First-principles data

crystal & space group & system & functional & remark & result & expt. \\
\hline
NbO₄V & Pc & biaxially strained by +1.6% in the (001) plane & HSEsol & - & largest local spin magnetic moment μ_spin 1.805 μB & - \\
strontium magnesium tungstate & I4/m & +1.6% uniaxial strain parallel to [001] & PBEsol & - & computed smallest direct gap 3.065 eV & unstrained Sr2MgWO6 (I4/m): band gap = 3.6 eV (powder, diffuse reflectance) \\
CoPb & Pm3̄m & - & LDA & - & computed bandgap 0.00 eV & - \\
GeSi₁₃ & R3 & - & PET-OMAD-S (machine-learned potential) & without LO-TO splitting & highest Γ-point phonon frequency 501 1/cm & - \\
MgCdO2 & P4mm & on the lattice of MgGeO2 & LDA+U & - & DOS within ~0.2 eV of EF 0.250 states/eV per atom; ⟨vF⟩ 3.481 10⁵ m/s & - \\
ScInN2 & R-3m & +1.2% biaxial strain in the (0001) plane & r2SCAN & - & computed bandgap 2.37 eV & - \\
rhombohedral aluminum carbide & - & biaxially strained by -0.8% in the (0001) plane & PBE & - & V/N 11.5 Å³/atom & unstrained Al4C3 (R-3m): volume = 11.42 Å³/atom (diffraction) \\
GaN₄Y₃ & P4̄3m & - & AM05 & - & CBM effective mass 0.27 m₀ & - \\